crystal; space group; case; method; remark; result; lab value
indium selenide InSe; -; freestanding sheet; DFT-r2SCAN; -; valence band maximum below the vacuum level 6.21 eV; -
scandium rhodium silicide ScRh2Si; I4/mmm; -; PET-OMAD-S (machine-learned potential); -; softest optical mode frequency at q = 0 (negative if unstable) 134.5 cm-1; -
TiSiSb; P4/nmm; (100) surface, slab thickness = 9.0 Å; DFT-r2SCAN; doubtful: the k-mesh, or the interpolation on it, may be too coarse; average DOS within approximately ±0.2 eV of the Fermi level 0.669 states/eV per atom; -
barium gold germanide Ba3Au2Ge4; C2/m; (110) surface, slab thickness = 8.3 Å; DFT-PBEsol; -; surface energy 0.72 J/m²; -
BaPbF6; R-3; (11-20) surface, 11.1 Å film; DFT-PBEsol; -; EA 6.12 eV; -
barium calcium magnesium selenide BaCa2MgSe4; Cmcm; iodine replacing selenium (next to 2 Mg), with 12.5% iodine; WC; doubtful; "net spin magnetisation per cell 0.001 μ_B; maximum site-projected spin moment 0.000 μ_B"; -
LaYRuCu; F-43m; (110) surface, 9.8 Å film; r²SCAN+SOC; -; electron work function 2.90 eV; -
Y3Ag3Ga8 intermetallic; C2/m; calcium replacing yttrium (17-fold site), 1 out of 6; DFT-PBEsol; -; average DOS within approximately ±0.4 eV of the Fermi level 0.244 states/eV per atom; -
Ag5PO4Te; P4/nmm; antimony replacing tellurium, 1 out of 4; DFT-r2SCAN; -; substitution energy 0.68 eV; -
scandium oxide Sc2O3; R-3c; -; MN15; -; average volume per atom 11.7 Å^3/atom; Sc2O3 (Ia-3): volume = 11.92 Å³/atom (diffraction)
strontium magnesium zinc fluoride SrMgZnF6; P312; -; DFT-PBEsol; -; "isotropic aggregate VS 2.739 km s⁻¹; Debye temperature ΘD from the average sound velocity 380.2 K"; -
Zr2VCN2; P3m1; neutral N vacancy (next to 6 Zr), 24-atom cell, from the pure elements; SevenNet-0 (machine-learned potential); -; energy of formation 2.68 eV; -
Fe5As; Cmmm; -; DFT-PBEsol; -; ΔHf -0.03 eV atom⁻¹; -
gallium aluminum nitride GaAl2N3; P4/nmm; -; GW (G0W0 from r²SCAN); -; "computed largest gap near EF 3.968 eV; computed HOMO-LUMO energy gap ΔEHL 3.968 eV"; GaAl2N3 (alloy, P63mc): band gap = 4.87 eV (film, optical transmittance and reflectance)
magnesium phosphide MgP2; P43212; calcium replacing magnesium, 1 out of 16; DFT-r2SCAN; -; "unit-cell parameter a 5.324 angstrom; lattice constant c 19.70 angstrom; mean dopant-site bond length (CN = 4) 2.784 angstrom; change in average atomic volume 0.850 %"; -
tetragonal HfSrO3; I4/mcm; hydrogen replacing oxygen (6-fold site), 1 out of 18; DFT-HSE06; doubtful: the moment doesn't fit the electron count, so bands are partly filled on this k-mesh; "computed largest gap near EF 5.341 eV; computed HOMO-LUMO energy gap ΔEHL 0.000 eV; net spin magnetisation per cell 0.510 μ_B; maximum site-projected spin moment 0.032 μ_B"; undoped HfSrO3 (cubic perovskite, Pm-3m): band gap = 6.1 eV
chalcopyrite GaAgTe2; -; -; BLYP; -; computed HOMO-LUMO energy gap ΔEHL 0.114 eV; -
hafnium tin selenide HfSnSe4; P-3m1; indium replacing hafnium, 1 out of 4; rev-vdW-DF2; -; computed HOMO-LUMO energy gap ΔEHL 0.000 eV; -
zirconium nickel silicide ZrNiSi; P63mc; -; SevenNet-l3i5 (machine-learned potential); doubtful: it relaxed to a cell whose proportions differ from the given one's by over 8%; average volume per atom 15.5 Å^3/atom; -
MoK2O2S2; C2/c; (001) surface, slab thickness = 8.2 Å; HSEsol+SOC; -; valence band maximum below the vacuum level 6.57 eV; -
Mn3N; P-6m2; (11-20) surface, 6.4 Å film; DFT-r2SCAN; doubtful; magnetization M 1.89 μ_B/atom; -
Ti6Pt7Al16; Fm-3m; Ga substituting for Al (13-fold site), 1 in 16; DFT-HSE06; -; average DOS within approximately ±0.4 eV of the Fermi level 0.227 states/eV per atom; -
KNa2LaCl6; R3; Pb substituting for Na (site 1 of 2), 1 in 6; DFT-PBEsol; -; "net spin magnetisation per cell 1 μ_B; maximum site-projected spin moment 0.285 μ_B"; -
magnesium titanium aluminum sulfide Mg2Ti3AlS8; R-3m; -; DFT-PBEsol; -; "average DOS within approximately ±0.4 eV of the Fermi level 0.560 states/eV per atom; electron spin polarization in an energy window around EF 23.91 %; maximum site-projected spin moment 0.386 μ_B"; -